Calculated properties

AlTa2Ti2C3 MAX phase by DFT-r2SCAN -> volume 12 Å^3/atom
Mo7C3 in P6_3 by DFT-r2SCAN -> volume 13 Å^3/atom
NbZr3O in Pm-3m by DFT-r2SCAN -> volume 18 Å^3/atom
Ga3Zr in I4/mmm by DFT-r2SCAN -> volume 17 Å^3/atom [lab value: volume 17.21 Å³/atom (diffraction)]
SrNiO3 in Pnma by DFT-r2SCAN -> volume 12 Å^3/atom
N in P42/mnm by r2SCAN+rVV10 -> volume 20 Å^3/atom
NiTa4As in I422 by DFT-r2SCAN -> volume 16 Å^3/atom
In2Rh2RuHf in Cmmm by DFT-r2SCAN -> volume 17 Å^3/atom
Mg4HgAl2Te8 in I-4m2 by r2SCAN+rVV10 -> volume 33 Å^3/atom
LiHf3Re2 in P4/nmm by DFT-r2SCAN -> volume 17 Å^3/atom
Al2ZnNi in P4_2/mnm by DFT-r2SCAN -> volume 15 Å^3/atom
TiTa3W4 in Im-3m by DFT-r2SCAN -> volume 17 Å^3/atom
Hf4Os3Zn in P4/mmm by DFT-r2SCAN -> volume 17 Å^3/atom
Fe4Ti3ScSb4 in P-43m by DFT-r2SCAN -> volume 19 Å^3/atom